DFT results

r2SCAN+U run on MnIn2VCl6 (space group P-1, No. 2) finished: average volume per atom = 24.8 Å^3/atom
r2SCAN run on FeCoNiZn (space group F-43m, No. 216) finished: average volume per atom = 11.5 Å^3/atom
r2SCAN+rVV10 run on LiAgMgBr4 (space group Imma) finished: average volume per atom = 25.6 Å^3/atom
r2SCAN+rVV10 run on RbK2AlP2 (space group Ibam) finished: average volume per atom = 29.7 Å^3/atom
r2SCAN+rVV10 run on GaPTeS3 (space group P1, No. 1) finished: average volume per atom = 25.1 Å^3/atom
r2SCAN run on Ba2Cu3MgF14 (space group P-1) finished: average volume per atom = 12.6 Å^3/atom
r2SCAN run on MgHfCuIn (space group P4mm) finished: average volume per atom = 18.8 Å^3/atom
r2SCAN run on RhP2 (space group Pnnm, No. 58) finished: average volume per atom = 15.2 Å^3/atom
r2SCAN run on Fe7Al (space group I4/mmm, No. 139) finished: average volume per atom = 11.9 Å^3/atom
r2SCAN run on Li3AuHg2In3 (space group P-62m, No. 189) finished: average volume per atom = 20.3 Å^3/atom
r2SCAN run on Mg3Pd (space group Pmmn) finished: average volume per atom = 18.2 Å^3/atom [measured: Mg3Pd (P63cm): volume 19.39 Å³/atom (293 K, diffraction)]
r2SCAN+rVV10 run on Tl2CdSiTe4 (space group I-42m, No. 121) finished: average volume per atom = 31.5 Å^3/atom